Calculated properties

When the (112̄0) facet of In₂GaAl₂P₅ in R3m (4.0 Å film) is calculated with SevenNet-0 (machine-learned potential), the surface energy σ is 0.5 J m⁻².
When a two-dimensional structure of Bi₄S₃Se₃ in C2/m (2 layers) is calculated with PBE+D3(BJ), the valence band maximum below the vacuum level is 5.8 eV.
We ran r2SCAN+rVV10 on oxygen-site hydrogen (H_O) in gallium(III) oxide (Ga₂O₃) in Ia3̄ (1 in 24) and found that its substitution energy is 5.8 eV.
We ran HSE06@PBE on a thin film exposing the (0001) face of aluminum nitride (AlN) (about 15 Å thick) and found that its calculated lowest direct band-gap energy E_dir is 4.408 eV.
We ran DFT-r2SCAN on Hg₂GeSe₄ in C2 and found that its mean atomic volume is 27 Å3/atom. In experiments on Hg2GeSe4 (I-4), the volume is 25.93 Å³/atom (diffraction).
When WMo in C2/m is calculated with vdW-DF-cx, the density of states within about 0.2 eV of the Fermi energy is 0.531 states/eV per atom.
We ran DFT-PBE on a neutral indium vacancy (V_In) (site 4 of 5) in In₅As₂Sb₃ in Cm (30-atom cell) (remark: doubtful: the moment doesn't fit the electron count, so bands are partly filled on this k-mesh) and found that its total magnetic moment per cell is 0.555 μ_B and its maximum site-projected spin moment is 0.082 μ_B.
When the (100) facet of epsilon-Au₃In (4.7 Å film) is calculated with DFT (LDA), the surface energy σ is 0.9 J m⁻².
We ran DFT-PBE on magnesium-site lithium (Li_Mg) in B3 magnesium oxide (1 in 16) and found that its total magnetic moment per cell is 0.999 μ_B and its maximum site-projected spin moment is 0.148 μ_B.
When a neutral Pt vacancy in IrPtGeSi in Pmc21 (32-atom cell) is calculated with DFT-PBEsol, the average outward relaxation of the first-neighbor shell around the defect is -0.053 Å and the largest displacement of a host atom is 0.241 Å.
When neutral germanium on the silicon site (Ge_Si) (site 2 of 2) in SnSi₂Ge₃ in P3m1 (24-atom cell, from the pure elements) is calculated with optB88-vdW (remark: doubtful: it includes the strain energy of another functional's geometry), the energy of formation is -0.1 eV.
We ran DFT-PBE on the (001) facet of palladium monosilicide (PdSi) in P2₁3 (4.9 Å film) and found that its density of states within about 0.2 eV of the Fermi energy is 0.292 states/eV per atom.
When neutral lithium on the magnesium site (Li_Mg) (site 7 of 7) in LiMg₁₄Sn in Amm2 (32-atom cell) is calculated with DFT-PBEsol, the density of states within about 0.4 eV of the Fermi energy is 0.390 states/eV per atom.
We ran MACE-MPA-0 (machine-learned potential) on hafnium-site tantalum (Ta_Hf) in HZO (HfZrO₄) in I4̄m2 (1 in 5) and found that its substitution energy is 2.1 eV.
We ran DFT-PBE on zinc-blende germanium carbide in F4̄3m and found that its mean atomic volume is 12 Å3/atom.
When LiAgTaNbTe6 in Cm is calculated with PET-OMat-S (machine-learned potential), the enthalpy of formation is -0.4 eV per atom.